First-principles data

Q: What does PBEsol give for a bromine-for-sulfur substitution (site 2 of 3) in wurtzstannite copper cadmium germanium sulfide (1 out of 16)?
A: The substitution energy is 0.99 eV.

Measurements on Ca2Nb2O7 (Pna21) find a volume of 12.72 Å³/atom (diffraction).
Task: estimate the r2SCAN result for calcium pyroniobate (Ca$_{2}$Nb$_{2}$O$_{7}$) (C2/m).
Answer: volume 16.0 Å³/atom

Task: estimate the r2SCAN result for a neutral missing tellurium atom (site 1 of 3) in Hg$_{6}$SeTe$_{5}$ (P2) (calculated in a cell of 24 atoms).
Answer: mean outward shift of the defect site's first shell of neighbours -0.330 Å and largest shift of a host atom 1.799 Å

Q: What does PBEsol give for O$_{2}$PdRb$_{2}$ (Cmc2$_{1}$)?
A: The volume is 18.0 Å³/atom.

Task: estimate the r2SCAN+rVV10 result for Ca$_{4}$Se$_{5}$Y (I4/m).
Answer: formation energy -2.27 eV/atom

Task: estimate the PBEsol result for Co$_{4}$MnRu (Amm2) (remark: doubtful).
Answer: magnetic moment 0.16 μB/atom

Q: What does WC give for BaIn$_{4}$LaSr$_{2}$ (I4/mmm) (remark: doubtful: it includes the strain energy of another functional's geometry)?
A: The formation energy is -0.52 eV/atom.

Task: estimate the PET-MAD-S 1.6 (machine-learned potential) result for BCMo$_{2}$Ta (Pmc2$_{1}$).
Answer: shear modulus (Hill average) 126.6 GPa, Young's modulus (Hill average) 330.4 GPa, highest zone-centre vibration of the computed cell 637.6 cm⁻¹, Poisson's ratio (Hill average) 0.305, longitudinal speed of sound in a polycrystal 6.294 km/s and transverse speed of sound in a polycrystal 3.334 km/s

Task: estimate the optB86b-vdW result for a (111) slab of alpha′-Ag$_{3}$In (t$_{film}$ = 7.2 Å).
Answer: computed band gap 0.00 eV

Q: What does rVV10 give for a neutral missing selenium atom (site 4 of 4) in ordered Hf$_{0.25}$Zr$_{0.75}$SSe (P1) (24-atom host supercell, chemical potentials taken from the elemental phases) (remark: doubtful: it relaxed to a cell whose proportions differ from the given one's by over 8%)?
A: The formation energy is 3.34 eV.

Task: estimate the r2SCAN result for a (100) slab of InMgPt$_{2}$ (I4/mmm) (t$_{film}$ = 8.3 Å).
Answer: work function 4.17 eV

Q: What does rVV10 give for InGa3Se4 (P2/m)?
A: The lowest optical phonon at the zone centre (negative if imaginary) is 16.41 cm⁻¹.

Task: estimate the PET-OMat-S (machine-learned potential) result for NiPt$_{3}$S$_{4}$ (Fmmm).
Answer: formation energy -0.40 eV/atom

Task: estimate the r2SCAN result for a neutral missing chlorine atom in Cl$_{2}$Cs$_{2}$F$_{4}$Rh (I4/mmm) (calculated in a cell of 36 atoms).
Answer: net spin moment of the cell 3 μB and largest spin moment on one atom 0.604 μB

Task: estimate the PBEsol+D3(BJ) result for a silicon-for-gallium substitution (site 2 of 3) in ordered In$_{0.5}$Ga$_{0.5}$N (Pm) (1 out of 6).
Answer: computed gap between filled and empty levels 0.000 eV

Task: estimate the PBEsol result for ordered Ta$_{0.5}$Nb$_{0.5}$NiSi$_{2}$ (P4mm).
Answer: lattice constant a 3.550 Å, lattice constant c 8.567 Å, density 7.744 g/cm³, mean distance to the nearest neighbour 2.437 Å and mean distance from Ta to its 12 nearest neighbours 2.736 Å